{"formula": "LiHg2BSe4", "sg": "I-4, tetragonal", "case": "-1.5% biaxial strain in the (001) plane", "xc": "HSE06 hybrid DFT", "softest optical mode frequency at q = 0 (negative if unstable) [cm⁻¹]": 32.56}
{"formula": "Al6WO12", "sg": "R-3, rhombohedral", "case": "at 4 GPa", "xc": "r2SCAN meta-GGA", "softest optical mode frequency at q = 0 (negative if unstable) [cm⁻¹]": 195.9, "⟨ε∞⟩": 3.924, "mean long-wavelength refractive index": 1.981, "optical anisotropy Δn (ne − no)": -0.036}
{"formula": "KRbLaYTe4", "sg": "P2/m, monoclinic", "case": "-0.8% biaxial strain in the (001) plane", "xc": "PET-OMat-S (machine-learned potential)", "softest optical mode frequency at q = 0 (negative if unstable) [cm⁻¹]": 42.51}
{"formula": "In3Ga2AsSb4", "sg": "R3m, rhombohedral", "xc": "GGA-PBEsol", "softest optical mode frequency at q = 0 (negative if unstable) [cm⁻¹]": 26.17, "average lattice thermal conductivity at 300 K [W/(m K)]": 8.376, "κL (⊥ c, 300 K) [W/(m K)]": 9.270, "Tr(κL)/3 at 300 K with zero isotopic mass variance [W/(m K)]": 8.429}
{"formula": "ZrV5O3", "sg": "P31m, trigonal", "case": "on the lattice of ZrAg5O3", "xc": "PET-OMat-S (machine-learned potential)", "softest optical mode frequency at q = 0 (negative if unstable) [cm⁻¹]": 89.77}
{"formula": "MoIr", "sg": "P4/mmm, tetragonal", "xc": "r2SCAN meta-GGA", "softest optical mode frequency at q = 0 (negative if unstable) [cm⁻¹]": 135.9, "ρph(300 K) in the ab plane [micro-ohm cm]": 7.340, "ρph(300 K) along c [micro-ohm cm]": 7.443, "dimensionless electron–phonon coupling λel-ph": 0.383, "conduction-electron mean free path at 300 K [nm]": 12.42}
{"formula": "AgAlS2", "sg": "P42/m, tetragonal", "xc": "MACE-MPA-0 (machine-learned potential)", "softest optical mode frequency at q = 0 (negative if unstable) [cm⁻¹]": 47.07}
{"formula": "Pd4InGaAl4", "sg": "C2/m, monoclinic", "case": "-1% uniaxial strain along [001]", "xc": "r2SCAN meta-GGA", "softest optical mode frequency at q = 0 (negative if unstable) [cm⁻¹]": 60.36}
{"formula": "LaYCu2O2Te2", "sg": "P4mm, tetragonal", "xc": "r2SCAN meta-GGA", "softest optical mode frequency at q = 0 (negative if unstable) [cm⁻¹]": 33.80}
{"formula": "B2PSb", "sg": "R3m", "xc": "GGA-PBEsol", "softest optical mode frequency at q = 0 (negative if unstable) [cm⁻¹]": 81.97}
{"formula": "TaNi2Ag", "sg": "P4/mmm, tetragonal", "xc": "MACE-MPA-0 (machine-learned potential)", "softest optical mode frequency at q = 0 (negative if unstable) [cm⁻¹]": 88.06}
{"formula": "In5NP2As2", "sg": "R3m", "case": "at 4 GPa", "xc": "r2SCAN meta-GGA", "softest optical mode frequency at q = 0 (negative if unstable) [cm⁻¹]": 29.39}
{"formula": "Sb4AlNAs4", "sg": "I-4, tetragonal", "xc": "GGA-PBEsol", "softest optical mode frequency at q = 0 (negative if unstable) [cm⁻¹]": 49.02}
{"formula": "NaIn3P2Se2", "sg": "P-4m2, tetragonal", "xc": "PET-OMAD-S (machine-learned potential)", "softest optical mode frequency at q = 0 (negative if unstable) [cm⁻¹]": 36.41}
{"formula": "In2SnTeO8", "sg": "Cmmm, orthorhombic", "case": "at 2 GPa", "xc": "HSE06 hybrid DFT", "softest optical mode frequency at q = 0 (negative if unstable) [cm⁻¹]": 101.0}
{"formula": "ZnSnPAs", "sg": "I212121", "xc": "PET-MAD-S 1.6 (machine-learned potential)", "softest optical mode frequency at q = 0 (negative if unstable) [cm⁻¹]": 78.94, "average lattice thermal conductivity at 300 K [W/(m K)]": 22.62, "Tr(κL)/3 at 300 K with zero isotopic mass variance [W/(m K)]": 23.47, "experimental value": "ZnSnPAs (alloy, I-42d): thermal conductivity = 2.3 W/(m K) (300 K, flash thermal diffusivity)"}
{"formula": "Nb2VRh", "sg": "P4/mmm, tetragonal", "case": "+3% biaxial strain in the (001) plane", "xc": "HSE06 hybrid DFT", "softest optical mode frequency at q = 0 (negative if unstable) [cm⁻¹]": 61.85}
{"formula": "4H-SnS2", "sg": "P63mc", "xc": "optB88-vdW", "softest optical mode frequency at q = 0 (negative if unstable) [cm⁻¹]": 31.64}
{"formula": "Ca4CdAs", "sg": "P4/mmm, tetragonal", "xc": "PET-OMat-S (machine-learned potential)", "softest optical mode frequency at q = 0 (negative if unstable) [cm⁻¹]": 48.47}
{"formula": "CaSnS2", "sg": "P4/mmm, tetragonal", "xc": "HSE06 hybrid DFT", "softest optical mode frequency at q = 0 (negative if unstable) [cm⁻¹]": -82.61}
{"formula": "Ta2Ti4CN2", "sg": "C2", "xc": "GGA-PBEsol", "softest optical mode frequency at q = 0 (negative if unstable) [cm⁻¹]": 117.6, "dimensionless electron–phonon coupling λel-ph": 0.582, "conduction-electron mean free path at 300 K [nm]": 2.204}
{"formula": "Ba5Ta4O15", "sg": "P-3m1, trigonal", "case": "+1.6% uniaxial strain along [1-100]", "xc": "PET-OMat-S (machine-learned potential)", "softest optical mode frequency at q = 0 (negative if unstable) [cm⁻¹]": 50.68}
{"formula": "MgLa2SiO6", "sg": "I4/m, tetragonal", "case": "+2.4% biaxial strain in the (001) plane, other dimensions held", "xc": "r2SCAN meta-GGA", "softest optical mode frequency at q = 0 (negative if unstable) [cm⁻¹]": -77.29, "⟨ε∞⟩": 4.351, "mean long-wavelength refractive index": 2.086, "optical anisotropy Δn (ne − no)": 0.029}
{"formula": "BaAg2Si2", "sg": "I4/mmm, tetragonal", "xc": "PET-OMAD-S (machine-learned potential)", "softest optical mode frequency at q = 0 (negative if unstable) [cm⁻¹]": 71.08}
{"formula": "Sr2Zn2Al", "sg": "Immm, orthorhombic", "xc": "r2SCAN meta-GGA", "softest optical mode frequency at q = 0 (negative if unstable) [cm⁻¹]": 82.77}
{"formula": "ScHfNbO6", "sg": "P-31c", "xc": "SevenNet-0 (machine-learned potential)", "softest optical mode frequency at q = 0 (negative if unstable) [cm⁻¹]": 39.47}
{"formula": "YAgSe2", "sg": "C2/m", "case": "-0.5% biaxial strain in the (010) plane", "xc": "GGA-PBEsol", "softest optical mode frequency at q = 0 (negative if unstable) [cm⁻¹]": 54.66, "⟨ε∞⟩": 8.756, "mean long-wavelength refractive index": 2.959}
{"formula": "VMnIn2", "sg": "F-43m", "xc": "r2SCAN meta-GGA", "softest optical mode frequency at q = 0 (negative if unstable) [cm⁻¹]": 104.0}
{"formula": "Ti5Ge", "sg": "Cmmm, orthorhombic", "xc": "HSE06 hybrid DFT", "softest optical mode frequency at q = 0 (negative if unstable) [cm⁻¹]": 153.9}
{"formula": "W2GaC", "sg": "R3m, rhombohedral", "xc": "r2SCAN meta-GGA", "softest optical mode frequency at q = 0 (negative if unstable) [cm⁻¹]": 87.32}
{"formula": "Al2Ga2P2BiSb", "sg": "Pmm2", "xc": "PET-OMAD-S (machine-learned potential)", "softest optical mode frequency at q = 0 (negative if unstable) [cm⁻¹]": 47.78}
{"formula": "Pb3Ta2O8", "sg": "R-3m, rhombohedral", "case": "on the lattice of Ba3Ta2O8", "xc": "HSE06 hybrid DFT", "softest optical mode frequency at q = 0 (negative if unstable) [cm⁻¹]": -51.11}